Calculated properties

formula & space group & case & measured & functional & result \\
\hline
lead hexafluorozirconate (PbZrF$_{6}$) & C2/m, no. 12 & (111)-oriented surface & - & DFT (r2SCAN) & surface energy 0.40 J/m² \\
Ca3Zn2Ge3 & Cmcm & (010) surface & - & DFT (r2SCAN) & work function 3.07 eV \\
Mg$_{3}$InGaO$_{6}$ & R3m, no. 160 & - & - & DFT (r2SCAN) & density 4.55 g/cm³; energy above competing phases 52 meV/atom; cohesive energy 4.97 eV/atom \\
ZrAl & Fm$\bar{3}$m, no. 225 & spin-unpolarized & - & DFT (r2SCAN) & volume 21.6 Å³ per atom \\
CoAlGe & P2$_{1}$/m, no. 11 & - & - & DFT (r2SCAN) & net magnetic moment 0.00 μB per atom \\
Mg$_{2}$Ni$_{3}$O$_{8}$ & C2/m, no. 12 & Fe$_{\mathrm{Ni}}$ defect & - & the study of a defect (r²SCAN, along one configuration coordinate) & width of the defect's emission band at half its height, at 300 K 0.27 eV; defect's Huang-Rhys factor 2.7 \\
Lu(SeO$_{3}$)F & P2$_{1}$/m, no. 11 & - & - & hybrid DFT (HSE06) & formation energy -2.44 eV per atom \\
Sc$_{5}$Ni$_{4}$Si$_{6}$ & Immm, no. 71 & - & - & DFT (PBEsol) & formation energy -0.92 eV per atom \\
dibarium nitride (Ba$_{2}$N) & R$\bar{3}$m, no. 166 & - & volume 35.03 Å³/atom (293 K, diffraction) & r²SCAN+rVV10 & volume 34.7 Å³ per atom \\
FeCo6Al5 & Cmmm & (010) surface & - & RPBE & surface energy 1.81 J/m² \\
Na$_{2}$ZrNbSi$_{2}$O$_{8}$(PO$_{4}$) & Cc, no. 9 & - & - & DFT (r2SCAN) & net magnetic moment 0.00 μB per atom \\
SbTe & P-3m1 & - & - & r²SCAN+rVV10 & formation energy -0.11 eV per atom \\
Hf3Ge & P42/n & interstitial Cu & - & DFT (r2SCAN) & binding energy of one added Cu atom -1.04 eV; volume that one added Cu atom takes up 14.2 Å³; change of the cell's net moment with one Cu atom added 0.00 μB \\
C49 hafnium disilicide & Cmcm, no. 63 & compare: mixture & band gap 0 eV (metallic, no gap) & DFT (PBEsol) & band gap in PBEsol 0.00 eV \\
Sc$_{3}$CuO (110) surface & Cmcm, no. 63 & - & - & DFT (r2SCAN) & surface energy 1.46 J/m² \\
Cu$_{2}$CdSnTeSe$_{3}$ & Cm, no. 8 & Vac$_{\mathrm{Cu}}^{×}$ defect & - & r²SCAN+rVV10 & change of the net moment by a vacancy 0.00 μB \\
AgCuZnSnTe$_{4}$ & I$\bar{4}$, no. 82 & Vac$_{\mathrm{Zn}}^{×}$ defect & - & DFT (r2SCAN) & change of the net moment by a vacancy 0.00 μB \\
Sc$_{3}$RhO$_{6}$ (01$\bar{1}$2) surface & R$\bar{3}$, no. 148 & on: cation & - & DFT (r2SCAN) & adsorption energy of CO on a metal or metalloid ion -2.01 eV \\
TlPrS$_{2}$ & R$\bar{3}$m, no. 166 & - & - & DFT (r2SCAN) & density 5.93 g/cm³; energy above competing phases -9 meV/atom \\
C15 LaPt$_{2}$ & Fd$\bar{3}$m, no. 227 & - & - & DFT (r2SCAN) & bulk modulus 156 GPa \\
LiNbO2 & P63/mmc & - & - & DFT (r2SCAN) & density 5.75 g/cm³; energy above competing phases -116 meV/atom; cohesive energy 6.03 eV/atom \\
3R-molybdenum diselenide & - & Co$_{\mathrm{i}}$ defect & - & r²SCAN+rVV10, against HSE06's band edges & defect's donor level, below the conduction-band bottom 0.50 eV; defect's acceptor level, above the valence-band top 0.90 eV; defect's deepest level, from the nearer band edge 0.50 eV \\
KCuZrTe$_{3}$ & P2$_{1}$/m, no. 11 & - & - & r²SCAN+rVV10 & density 5.36 g/cm³; energy above competing phases -29 meV/atom; cohesive energy 4.02 eV/atom \\
MnFeTi2O6 & P1 & - & - & DFT (r2SCAN) & largest atomic moment 4.02 μB; magnetisation 0.00 T; lead of parallel spins over the best other order -21 meV per magnetic atom \\